[DFT (PBEsol)] rock-salt cesium chloride, (001) slab, 10.3 Å slab: avg. NN distance rNN = 3.413 Å, film thickness measured between the outermost atomic centers = 6.831 Å, minimum interatomic distance = 3.411 Å
[DFT (PBEsol)] K2NiF4-type Ba2RuO4 [I4/mmm], (001) surface, 20.0 Å film: avg. NN distance rNN = 2.198 Å, film thickness measured between the outermost atomic centers = 17.41 Å, minimum interatomic distance = 1.967 Å
[DFT (PBEsol)] Zn5SeTe4 [Imm2]: V/N = 26.6 A^3/atom
[DFT-LDA] hafnium germanate (HfGeO4) [P21/m]: D_calc = 7.979 g/cm³, avg. NN distance rNN = 1.857 Å, unit-cell edge length a = 5.702 Å, b-axis lattice constant = 3.579 Å, length of lattice vector c = 6.945 Å, angle between the a and c axes of the conventional cell = 112.3 degrees
[DFT-LDA] CuCr2Se4 [Fd-3m]: average DOS within approximately ±0.4 eV of the Fermi level = 0.377 states/eV per atom, spin polarization around the Fermi energy = 63.47 %, maximum local spin moment = 2.482 μ_B [experiment: ordered moment = 2.64 μB (single crystal, for Cr, polarized neutron diffraction)]
[PBE+D3] CdO [Fm-3m]: Voigt–Reuss–Hill shear modulus = 43.51 GPa, Hill Young's modulus EH = 116.8 GPa, elastic stiffness coefficient c11 = 181.5 GPa, elastic stiffness coefficient c12 = 95.03 GPa, elastic stiffness coefficient c44 = 43.69 GPa, ν (Hill average) = 0.343
[r2SCAN meta-GGA] GaAlB4N6 [Cm], Pb_Al defect, substituted fraction x = 1/6: M_tot per cell = 1 μ_B, maximum local spin moment = 0.217 μ_B
[LAK] Li2TiWO6 [R3]: calculated largest energy gap near the Fermi level = 3.477 eV, calculated energy of the lowest unoccupied state relative to the highest occupied state = 3.477 eV
[HSE06@PBE] SnGeS2 [Cm], (010) slab, 3.9 Å slab: calculated band gap = 1.70 eV
[r2SCAN meta-GGA] Ti2Cd [I4/mmm]: unit-cell edge length a = 2.846 Å, length of lattice vector c = 13.48 Å [experiment: a = 2.865 Å (C11b)]
[DFT-LDA] Ti2GeSi3 [C2], (100) slab, 4.2 Å slab: electron work function = 4.47 eV
[HSE06@PBE] MgTe, (110) film, about 12 Å thick, with S for the outermost Te: E_vac − E_VBM = 4.74 eV
[MACE-MPA-0 (machine-learned potential)] VRuNb2O8 [Immm]: maximum zone-centre vibrational frequency of the computational cell = 673.0 1/cm, formation energy referenced to the Cmmm phases of RuNbO4 and VNbO4 = -2.659 meV/atom
[DFT (PBEsol)] TiHf2NbC4 [C2/m] (remark: without LO-TO splitting): highest phonon wavenumber at q = 0 (without LO–TO splitting) = 716 1/cm
[DFT-LDA] CaZn5 [P6/mmm] (remark: doubtful: it includes the strain energy of another functional's geometry): formation energy = -0.24 eV per atom [experiment: formation enthalpy = -33 kcal/mol (hexagonal, 298 K)]
[PET-MAD-S 1.6 (machine-learned potential)] In8Al2P6SbAs3 [Pm]: V/N = 26.2 A^3/atom
[DFT-LDA] TaSeTe [P-6m2], Bi_Ta defect (next to 6 Te), substituted fraction x = 1/8 (remark: doubtful: it includes the strain energy of another functional's geometry): energy of substitution = 2.31 eV
[DFT (PBE)] HfNbC2 [R-3m], (11-20) slab, 9.7 Å slab: electron work function = 3.63 eV
[DFT (PBE)] omega-phase titanium, (11-20) slab, 9.1 Å slab: avg. NN distance rNN = 2.668 Å, film thickness measured between the outermost atomic centers = 6.775 Å, minimum interatomic distance = 2.588 Å
[DFT (PBE)] Mg2ZnCdSn4O12 [Pm]: V/N = 11.8 A^3/atom
[DFT-LDA] HfSiC2 [P63mc], (11-20) slab, 6.6 Å slab: CBM depth below vacuum = 2.91 eV
[DFT (PBE)] Y3TaO7 [Cmcm]: unit-cell edge length a = 7.454 Å, b-axis lattice constant = 10.55 Å, length of lattice vector c = 7.511 Å, D_calc = 6.295 g/cm³, avg. NN distance rNN = 2.104 Å, average distance from Ta to its 6 nearest neighbors = 1.993 Å
[DFT (PBE)] cubic barium fluoride: unit-cell edge length a = 6.272 Å, D_calc = 4.720 g/cm³, avg. NN distance rNN = 2.716 Å, minimum interatomic distance = 2.716 Å [experiment: a = 6.2 Å (cubic, 300 K), density = 4.886 g/cm³ (fluorite, 298 K, X-ray density)]
[DFT (PBEsol)] PdNiGe2, (100)-oriented film, thickness: approx. 9 Å, indexing: ordered cell, substitution: Pt for outermost Ni: avg. NN distance rNN = 2.425 Å, out-of-plane distance between the outermost atoms = 7.305 Å, distance from a substituent to the closest unsubstituted atom of the slab = 2.417 Å
[DFT-LDA] chromium niobate (CrNbO4) [I-4m2], (100) slab, 7.7 Å slab: E_vac − E_VBM = 5.12 eV
[rev-vdW-DF2] CuSnO2 [P4mm]: formation energy = -0.96 eV per atom
[r2SCAN meta-GGA] GaAl2In2Sb5 [Cm]: V/N = 31.5 A^3/atom
[DFT (PBE)] scheelite-type zirconium orthosilicate, V_Si^{×} defect, 24 atoms per supercell (remark: doubtful): maximum local spin moment = 0.429 μ_B
[DFT-LDA] Al4B4N7As [Pm], C_N defect (site 2 of 7), C doping level: 7.14% (remark: doubtful: the k-mesh, or the interpolation on it, may be too coarse): average DOS within approximately ±0.4 eV of the Fermi level = 0.038 states/eV per atom
[MACE-MPA-0+D3(BJ) (machine-learned potential)] pyrite-type zinc diselenide: V/N = 20.9 A^3/atom
[MACE-MPA-0 (machine-learned potential)] Sn2SbCl [R-3m], Br_Cl defect, substituted fraction x = 1/7: energy of substitution = 0.18 eV
[HSE06 hybrid DFT] bismuth(III) selenide (Bi2Se3) [Pnma], (100) slab, 11.6 Å slab: calculated band gap = 1.50 eV [experiment: bulk Bi2Se3 (tetradymite, R-3m): band gap = 0.27 eV (298 K)]